Calculated properties

AsNbO4 (Cmmm) was studied in HSE06@PBE, where its theoretical E_gap equals 1.34 eV.
Pt3TeSe5 (P3m1) was studied in optB88-vdW, where its theoretical E_gap equals 0.00 eV.
LaCoInGa (Cmmm) was studied in GGA-PBEsol, where its theoretical E_gap equals 0.00 eV.
Within LDA, MnBr2 (C2/m) (+0.8% biaxial strain in the (001) plane) is found to have a theoretical E_gap of 1.87 eV. When MnBr2 (P-3m1) is measured, the band gap is 5.1 eV (film, 2 layers, 1.7 K, scanning tunnelling spectroscopy).
Ta2NbPS10 (Pmm2) (at 1.5 GPa) was studied in LDA, where its theoretical E_gap equals 0.00 eV.
ordered Zn0.75Hg0.25Te (P-43m) (P-42m order) was studied in GGA-PBEsol, where its theoretical E_gap equals 0.64 eV.
15R-SiC (R3m) was studied in GFN1-xTB (tight binding), where its theoretical E_gap equals 2.30 eV. In the lab, it shows a band gap of 3.0 eV (15R, indirect).
Ti (Fm-3m) (at 2 GPa) was studied in AM05, where its theoretical E_gap equals 0.00 eV. In experiments on Ti (P63/mmc) at ambient pressure, the band gap is 0 eV (a metal, no gap).
A 2D sheet of ordered NbSe0.5Te1.5 was studied in WC, where its theoretical E_gap equals 0.00 eV.
Within GGA-PBE, Hf3VCN3 (Amm2) (+1.5% shear strain between [010] and [001]) is found to have a theoretical E_gap of 0.00 eV.
Within GGA-PBEsol, ZrSnO4 (I-4m2) is found to have a theoretical E_gap of 3.24 eV.
Within GGA-PBE, Co (Fm-3m) is found to have a theoretical E_gap of 0.00 eV. As measured, it has a band gap of 0 eV (A1, metallic, no gap).